First-principles data

Cu3Mg [Pm-3m] by SevenNet-0 (machine-learned potential) -> formation energy 0.0 eV per atom
HgTl2PbBr4 [C2/m] by WC -> electron band mass 0.31 m_e
CoNi2Al3 [P4/mmm], fixed CoNi2Ga3 cell by WC -> density of electronic states g(E) within roughly 0.2 eV on either side of the Fermi level 0.463 states/eV per atom
IrGe [Pnma] by HSE12 -> volume per atom 15 A^3/atom [measured: volume 15.37 Å³/atom (diffraction)]